When AsGa₃N₄ in Pmm2, #25 (in the InGa₃N₄ lattice) is calculated with MS-B86bl, the computed E_g is 0.00 eV.

We ran HSE06+D3(BJ) on V₂O₅ in P1̄, #2 and found that its computed E_g is 3.56 eV. Experiment gives V2O5 (Pmmn) a band gap of 2.3 eV.

We ran DFT-r2SCAN on MgBeZn₂O₄ in I4̄2m, #121 and found that its computed E_g is 2.76 eV.

When PtSn4-type IrSn₄ (+2% uniaxial deformation along [001]) is calculated with DFT-r2SCAN, the computed E_g is 0.00 eV. Measurements on unstrained IrSn4 (I41/acd) find a band gap of 0 eV (a metal, no gap).